First-principles data

r²SCAN+rVV10 predicts that ZnK2Se2 (space group Ibam, orthorhombic) has a magnetic moment of 0.00 μB per atom. HSE06 hybrid DFT predicts that BeSiF6 (space group Fm-3m) has a calculated band gap of 10.52 eV. DFT (PBE) gives NbHfLaO6 (space group P312, trigonal) a formation energy of -3.20 eV per atom. a learned potential, on a structure that the potential relaxed and DFT didn't gives Mn3Ir3GeB2 (space group P-62m) a volume by a learned potential, on a structure that it relaxed and DFT didn't of 12.77 Å³ per atom, a formation energy by a learned potential, on a structure that it relaxed and DFT didn't of -0.235 eV per atom and an energy above rivals by a learned potential, on a structure that it relaxed and DFT didn't of 103 meV per atom. r²SCAN+rVV10 gives Fe3CuO5 (space group C2/m, monoclinic) a density of 5.19 g/cm³, an energy above competing phases of 64 meV/atom and a cohesive energy of 5.15 eV/atom. the Hubbard-I limit (on PBEsol, with multiplets scaled to measurement) predicts that YbNiAl2 (space group Cmcm) has a f ion's valence in the Hubbard-I limit of 3 and an energy to bring an electron from the filled bands into the f shell, in the Hubbard-I limit of 0.5 eV. r²SCAN+U gives rutile NiF2 (space group P42/mnm) a lead of parallel spins with both orders on one structure of -20.0 meV per magnetic atom, a change of the lead of parallel spins for each 1% more volume of 0.53 meV per magnetic atom, an excess volume of parallel spins over the opposed order of 0.20 %, a size of the moments with parallel spins over that in the opposed order of 1.01, a share of the antiparallel order's lead that 1% more volume takes away of 2.6 % and a lead of the antiparallel order, with both orders on one structure of 20 meV per magnetic atom. a learned potential, which relaxed it where DFT didn't predicts that Sr2CuFeO4 (space group P4/mmm) has a volume, as a learned potential alone relaxes it of 14.57 Å³ per atom, a formation energy, as a learned potential alone relaxes it of -2.247 eV per atom and an energy above rivals, as a learned potential alone relaxes it of 34 meV per atom.